Computed values

CaSrLi$_{2}$Sb$_{2}$ (P$\bar{3}$m1)
functional: PET-MAD-S 1.6 (machine-learned potential)
volume: 26 Å³ per atom

TaBiBa$_{2}$O$_{6}$ (C2/m), +2% strain applied along the [001] axis
functional: DFT-PBEsol
volume: 16 Å³ per atom

beta′-AlNi$_{2}$Ti
functional: DFT-r2SCAN
volume: 12 Å³ per atom

Cu$_{2}$MgCa$_{3}$ (P4/mmm), (100) biaxial strain, ε = +0.5%
functional: DFT-PBEsol
volume: 24 Å³ per atom

ZnRu₂B₂ (P4/mbm, #127)
functional: r2SCAN+SOC
volume: 10 Å³ per atom

Al$_{3}$Cu$_{4}$Ti (I4/mmm)
functional: PET-OMat-S (machine-learned potential)
volume: 14 Å³ per atom

CdPd$_{2}$Pt (P4/mmm)
functional: WC
volume: 16 Å³ per atom

NO$_{2}$ (P$\bar{1}$), at 2 GPa
functional: sX-LDA
volume: 10 Å³ per atom
measured: NO2 (P21/c) at ambient pressure: volume 13.54 Å³/atom (228 K, diffraction)